GaAl15Sb16O48 in R3 by optB86b-vdW => average volume per atom 14.2 A^3/atom
Zr8Ag32TeSe31 in Cm, #8 by HSEsol => average volume per atom 25.4 A^3/atom
AlPd2Pr in Pnma, #62 by DFT (r2SCAN) => average volume per atom 19.6 A^3/atom
PbSrBr2F2 in P4mm, #99 by hybrid DFT (HSE06) => average volume per atom 22.6 A^3/atom
Nb4Sr5O15 in P-3c1, #165 by hybrid DFT (HSE06) => average volume per atom 13.3 A^3/atom; vs measured: volume 13.30 Å³/atom (293 K, diffraction)
InSb3Se6 in R3m by r²SCAN+rVV10 => average volume per atom 26.8 A^3/atom
WSn7Hg8Ag16Se8S24 in Cm, #8 by r²SCAN+rVV10 => average volume per atom 24.9 A^3/atom
OsLaGe3 in I4mm, #107 by DFT (r2SCAN) => average volume per atom 20.2 A^3/atom